First-principles data

Task: estimate the MACE-MPA-0 (machine-learned potential) result for Ti4CuNi (P4/mmm).
Answer: cell volume per atom 15.1 A^3/atom

Q: What does GGA-PBEsol give for Zr2Mo2CN3 (Imm2)?
A: The density of states N(E) averaged over approximately E_F ± 0.2 eV is 0.432 states/eV per atom.

Task: estimate the HSE result for SiC₂N₄ (Pn3̄m).
Answer: cell volume per atom 20.9 A^3/atom

Q: What does r2SCAN+SOC give for Ga₄RhLaSi₂ (P4/mmm) (in the LaRhAl₄Si₂ lattice)?
A: The density of states N(E) averaged over approximately E_F ± 0.2 eV is 0.285 states/eV per atom.

Q: What does r²SCAN give for wolframite-type MoNiO₄ (-2% (001) biaxial strain)?
A: The calculated energy band gap is 1.06 eV.
Experiment gives unstrained MoNiO4 (P2/c) a band gap of 1.7 eV (polycrystal, 295 K, optical reflectance edge).

Task: estimate the HSE result for CsCl-type PdMn (+2.4% equibiaxial strain in (001), other strain components zero) (remark: not the ground state).
Answer: calculated energy band gap 0.00 eV
Experiment gives unstrained PdMn (P4/mmm) a band gap of 0 eV (metallic, no gap).

Q: What does r²SCAN give for HfCaN₂ (I4₁/amd) (in the CaTiN₂ lattice) (remark: doubtful: the gap is so narrow that the bands may be crossed or inverted)?
A: The calculated energy band gap is 0.08 eV.

Q: What does r²SCAN give for Sc6TeSe (Amm2) (+2% biaxial strain in the (001) plane)?
A: The cell length a is 8.926 Å, the unit-cell parameter b is 3.759 Å, the cell parameter along the c axis is 11.02 Å, the ρ is 4.278 g cm⁻³, the nearest-neighbor distance averaged over all atoms is 2.874 Å and the shortest Sc–neighbor distance in the first coordination shell is 2.803 Å.

Q: What does SevenNet-l3i5 (machine-learned potential) give for InPd₅Hf₄ (P4/mmm)?
A: The G_VRH is 15.52 GPa, the aggregate Young's modulus Y (VRH) is 44.66 GPa, the single-crystal elastic constant C11 is 137.3 GPa, the single-crystal elastic constant C12 is 121.5 GPa, the single-crystal elastic constant C13 is 110.6 GPa and the single-crystal elastic constant C33 is 138.3 GPa.

Task: estimate the rSCAN result for GaNb₄C₂P (P6̄m2) (P = 3 GPa).
Answer: calculated energy band gap 0.00 eV

Q: What does rev-vdW-DF2 give for Pt₂Sn₂TiSe₁₀ (C2/m) (P = 6 GPa)?
A: The density of states N(E) averaged over approximately E_F ± 0.4 eV is 0.301 states/eV per atom.

Q: What does PET-MAD-S 1.6 (machine-learned potential) give for PbCdRb₂ (Cmcm) (in the Cs₂CdPb lattice)?
A: The G_VRH is 3.47 GPa, the aggregate Young's modulus Y (VRH) is 8.97 GPa, the Hill-averaged Poisson ratio is 0.291, the longitudinal wave velocity of the polycrystalline aggregate is 1.686 km/s, the shear sound speed (polycrystalline) is 0.915 km/s and the Debye temperature from elastic wave velocities is 83.02 K.

Q: What does r²SCAN give for Ir3Ga (Fm-3m)?
A: The density of states N(E) averaged over approximately E_F ± 0.2 eV is 0.897 states/eV per atom, the mean Fermi velocity ⟨v_F⟩ is 2.423 10⁵ m/s, the spin polarization near E_F is -16.29 % and the largest local spin magnetic moment μ_spin is 0.671 μ_B.

Task: estimate the r²SCAN result for TiNbCSi (R3m).
Answer: density of states N(E) averaged over approximately E_F ± 0.2 eV 0.581 states/eV per atom and mean Fermi velocity ⟨v_F⟩ 4.356 10⁵ m/s

Q: What does r2SCAN+SOC give for ordered K₀.₅Rb₂.₅AgBr₂ (C2/m) (remark: doubtful)?
A: The hole effective mass m_h* harmonically averaged over directions is 1.600 m_0.

Q: What does HSE give for IrPd (I41/amd) (on the lattice of IrNi)?
A: The Debye temperature from elastic wave velocities is 481.1 K.